Computed values

compound, symmetry, measured, method, compression modulus [GPa]
Fr2KYCl6, Fm-3m, -, PET-MAD-S 1.6 (machine-learned potential), 17
monoclinic HgZn₃TeS₃, "Cm, no. 8", -, PBEsol, 64
Cd2TlPN4, Pmn21, -, PBEsol, 138
YRuGa, P-6m2, -, PET-OMAD-S (machine-learned potential), 108
BaIrGa2, R-3m, -, PET-OMat-S (machine-learned potential), 62
rhombohedral In₄Al₃As₂Sb₅, "R3m, no. 160", -, MACE-MPA-0 (machine-learned potential), 46
monoclinic ZrSn₂S₆, "C2/m, no. 12", -, r2SCAN+D3(BJ), 35
In6AlAs7, R3m, -, PET-OMat-S (machine-learned potential), 50
rhombohedral Li₄AgCl₅, "R3m, no. 160", -, PBEsol, 26
trigonal AsSeCl, "P3m1, no. 156", -, PET-MAD-S 1.6+D3(BJ) (machine-learned potential), 30
monoclinic SrSn₂SbAs, "C2/m, no. 12", -, PBEsol, 43
tetragonal palladium monosilicide, "P4/nmm, no. 129", -, PET-OMAD-S (machine-learned potential), 160
tetragonal ScZr₂Al, "I4̄m2, no. 119", -, PET-OMAD-S (machine-learned potential), 82
orthorhombic YPt₂Zn₃, "Imm2, no. 44", -, PBEsol, 142
rhombohedral Ta₂CoAl₃, "R3̄m, no. 166", -, HSE06, 188
monoclinic Mg₄ZnCdSe₆, "C2/m, no. 12", -, MACE-MPA-0 (machine-learned potential), 62
tetragonal Sr₃CaAu₂Sb₂, "P4̄m2, no. 115", -, PET-OMAD-S (machine-learned potential), 43
tetragonal CsBe₄P₂As, "P4/mmm, no. 123", -, PET-MAD-S 1.6 (machine-learned potential), 52
rhombohedral CsRb₂CeCl₆, "R3, no. 146", -, MACE-MPA-0 (machine-learned potential), 13
monoclinic Ge₄S₂SeTe, "Cm, no. 8", -, MACE-MPA-0 (machine-learned potential), 35
triclinic Pb₂HgSeTe₂, "P1, no. 1", -, MACE-MPA-0 (machine-learned potential), 23
hexagonal SrPdP, "P6₃/mmc, no. 194", -, PBEsol, 83
hexagonal Ti₂AuAgAl₂, "P6̄m2, no. 187", -, EAM (force field), 95
tetragonal IrCu, "P4/nmm, no. 129", -, PBEsol, 245
ZrGa2Si, P4/mmm, -, PET-MAD-S 1.6 (machine-learned potential), 87
monoclinic AgInZrTe₃, "P2₁/m, no. 11", -, PET-MAD-S 1.6 (machine-learned potential), 27
In3Al5P6As2, R3m, -, PBEsol, 75
trigonal Sr₂MgH₆, "P3̄m1, no. 164", -, PBEsol, 49
rhombohedral LaZnGa₂, "R3̄m, no. 166", -, PBEsol, 73
B2 NiAl, Pm-3m, bulk modulus 158 GPa, PET-OMAD-S (machine-learned potential), 156
trigonal TaWSiC₃, "P3m1, no. 156", -, PBEsol, 232
orthorhombic LaYCo, "Immm, no. 71", -, PBEsol, 47